Crystal, Symmetry, Theory, Single-crystal elastic constant C44 [GPa], Voigt-Reuss-Hill Poisson ratio ν_VRH, Polycrystalline longitudinal elastic wave velocity v_l [km s⁻¹], Transverse elastic wave velocity in the polycrystal [km s⁻¹], Θ_D (elastic) [K], expt.
ZnSe, R3m, PET-MAD-S 1.6+D3(BJ) (machine-learned potential), 24.51, 0.300, 4.366, 2.334, 275.5, "ZnSe (F-43m): longitudinal speed of sound 4.27 km/s (298 K), transverse speed of sound 2.46 km/s, Debye temperature 278.5 K (from elastic constants, ultrasonic elastic constants at low temperature); ZnSe (zinc blende, F-43m): Poisson's ratio 0.28"